Calculated properties

Within r²SCAN, alpha-Ta is found to have a V/N of 18 Å3/atom. When it is measured, the volume is 18.06 Å³/atom (diffraction).
Within PBEsol, Ca2Cu3As (R-3m) is found to have a V/N of 17 Å3/atom.
Within EAM (force field), Ag2NiAl3 (P3m1) (remark: doubtful: it relaxed to a cell whose proportions differ from the given one's by over 8%) is found to have a V/N of 16 Å3/atom.
Ge3Bi2Te6 (R3m) was studied in rVV10, where its V/N equals 32 Å3/atom. In experiments on it, the volume is 28.37 Å³/atom (diffraction).
VNb6Au (Amm2) was studied in PBEsol, where its V/N equals 17 Å3/atom.
Sc2S2Te (P-3m1) was studied in PET-OMat-S (machine-learned potential), where its V/N equals 23 Å3/atom.
Pt2Pd8MgInGe2 (I4/mmm) (+3.6% (001) biaxial strain) was studied in PBEsol, where its V/N equals 16 Å3/atom.
Sr2CaMgCu4Sb4 (C2/m) (+0.5% biaxial strain in the (001) plane) was studied in r²SCAN, where its V/N equals 24 Å3/atom.